First-principles data

[DFT-r2SCAN] BaCdSi2O6 (C2/c): heat of formation = -2.79 eV/atom
[DFT-r2SCAN] C2SSnTi4 (P-6m2, No. 187): heat of formation = -1.11 eV/atom
[DFT-r2SCAN] B16Ti7Zr6 (R-3m, No. 166): heat of formation = -0.89 eV/atom
[DFT-r2SCAN] Y2CAs (I-42d): heat of formation = -1.04 eV/atom
[DFT-PBE] F6MnNaRb2 (I4/mmm, No. 139): heat of formation = -2.71 eV/atom
[DFT-PBE] BaMn2NiO6 (C2/m, No. 12): heat of formation = -1.83 eV/atom
[r2SCAN+rVV10] MgSb2O6 (P-31m): heat of formation = -1.80 eV/atom; vs expt.: MgSb2O6 (P42/mnm): formation enthalpy -1733 kJ/mol, or -1.996 eV per atom (at 298 K, from the Gibbs energy and entropy)
[DFT-r2SCAN] BLiOs (Pnma, No. 62), without spin polarization: heat of formation = -0.09 eV/atom
[DFT-r2SCAN] Li3RuO4 (P2/c): heat of formation = -1.81 eV/atom
[DFT-r2SCAN] B2 RhY: heat of formation = -0.87 eV/atom; vs expt.: formation enthalpy -152 kJ/mol (298 K, high temperature calorimetry)
[r2SCAN+U] F3Fe (C222_1, No. 20): heat of formation = -2.46 eV/atom; vs expt.: F3Fe (trigonal, R-3c): formation enthalpy -1042 kJ/mol
[r2SCAN+U] La2ZnVO6 (P21/c): heat of formation = -3.07 eV/atom